Calculated properties

At the DFT-PBE level, a neutral missing gallium atom in yttrium gallium oxide YGaO3 (R32, rhombohedral) (cell size N_atoms = 40) shows a calculated largest gap near EF of 3.369 eV and a calculated ε(lowest unoccupied) − ε(highest occupied) of 0.000 eV.

At the DFT-PBEsol level, CdZn3S3O (Amm2) shows a mass density of 4.543 g/cm³, an average nearest-neighbor distance ⟨dNN⟩ of 2.204 Å, an a-axis lattice constant of 3.711 Å, a unit-cell parameter b of 9.313 Å, a c lattice constant of 8.899 Å and a mean bond length at the O site for 4-fold coordination of 2.086 Å.

According to DFT (LDA), a (11-20) slab of CuPt-ordered In0.5Ga0.5Sb (slab thickness = 9.1 Å) has an EA of 4.05 eV.

According to optB88-vdW, a (100) slab of umangite (Cu3Se2) (slab thickness = 12.8 Å) (remark: doubtful: it includes the strain energy of another functional's geometry) has a γ_surf of 1.10 J/m2.

At the DFT (r2SCAN) level, Mg3Zn3S5Se (P3m1, trigonal) shows an a-axis lattice constant of 3.935 Å and a c lattice constant of 19.30 Å.

According to DFT-PBE, a (100) slab of Nb2CN (C2/m, monoclinic) (slab thickness = 6.7 Å) has an average nearest-neighbor distance ⟨dNN⟩ of 2.145 Å, a film thickness (nucleus to nucleus) of 4.719 Å and a minimum interatomic distance of 2.047 Å.

At the optB86b-vdW level, a (11-20) slab of PtSeTe (P-3m1, trigonal) (slab thickness = 7.8 Å) shows a density of electronic states g(E) within roughly 0.2 eV on either side of the Fermi level of 0.594 states/eV per atom.

At the r²SCAN+D4 level, a (11-20) slab of wurtzite GaAs (slab thickness = 10.2 Å) shows an ionization potential (IP) of 5.35 eV. Measurements on GaAs (F-43m) find an ionisation energy of 5.47 eV (vacuum-cleaved surface).

At the DFT-PBEsol level, iron incorporated on the manganese sublattice in cubic RbMnF3 (1 out of 8) (remark: doubtful) shows a substitution energy of 1.30 eV.

At the MACE-MPA-0 (machine-learned potential) level, phosphorus incorporated on the carbon sublattice (6-fold site) in titanium carbide Ti4C3 (R-3m, rhombohedral) (1 out of 12) shows a substitution energy of -1.02 eV.

According to DFT-PBEsol, a 2D sheet of molybdenum telluride MoTe2 has a work function φ of 4.51 eV.

According to DFT-PBEsol, ferroelectric LiNbO3 (R3c) has a volume per atom of 10.5 Å³ per atom. Experimentally, it has a volume of 10.62 Å³/atom (293 K, diffraction).

At the HSE06@PBE level, zirconium incorporated on the tin sublattice (next to 5 S and 1 Se) in a sheet of ordered SnS1.5Se0.5 (1 out of 12) shows an EA of 5.15 eV.

According to r²SCAN+D3(BJ), ZrSnS3Se (P3m1, trigonal) has an a-axis lattice constant of 3.695 Å and a c lattice constant of 12.02 Å.

According to PW91, a (110) surface slab of Ni-Fe compound NiFe (parent-cubic {100} orientation, with a thickness of about 9 Å) has a total magnetic moment per atom of 1.69 μB per atom.

According to DFT (LDA), a (11-20) slab of cadmium mercury zinc sulfide CdHgZnS3 (P3m1, trigonal) (slab thickness = 4.1 Å) has an ionization potential (IP) of 6.07 eV.

According to PET-OMAD-S (machine-learned potential), a (101) slab of rutile GeO2 (P42/mnm, tetragonal) (slab thickness = 12.1 Å) has a γ_surf of 1.62 J/m2.

At the DFT (LDA) level, In2Ga6Te2SbSe5 (Cm, monoclinic) (far configuration) (remark: doubtful: it includes the strain energy of another functional's geometry) shows an E_int of the pair (< 0 for attraction) of 0.458 eV.

According to RPBE, a (010) slab of beta-NbNO (slab thickness = 10.0 Å) has an EA of 2.21 eV.

According to DFT (LDA), nitrogen incorporated on the oxygen sublattice (next to 2 Al and 1 Si) in Ga2Al2SiO8 (Cm, monoclinic) (dopant: N, 12.5%) has a cell spin magnetic moment of 1 μB and a largest atomic spin magnetic moment of 0.280 μB.

According to PBE+D3(BJ), the (010) surface of LiCa4GaAs4 (Cm) (6.4 Å film) (remark: doubtful: it includes the strain energy of another functional's geometry) has a γ_surf of 1.04 J/m2.

At the DFT-PBE level, a (100) slab of cobalt gold silicide CoAuSi2 (Pmn21, orthorhombic) (slab thickness = 5.3 Å) shows a density of electronic states g(E) within roughly 0.2 eV on either side of the Fermi level of 0.509 states/eV per atom.

At the DFT-PBE level, a neutral missing phosphorus atom in niobium cobalt phosphide Nb4CoP (P4/mcc, tetragonal) (cell size N_atoms = 24) shows a mean outward NN displacement Δr around the defect of -0.031 Å and a greatest distance moved by any host atom of 0.162 Å.

According to PET-OMat-S (machine-learned potential), the manganese iridium germanide Mn2IrGe (F-43m, cubic) has an enthalpy of formation of -0.19 eV/atom.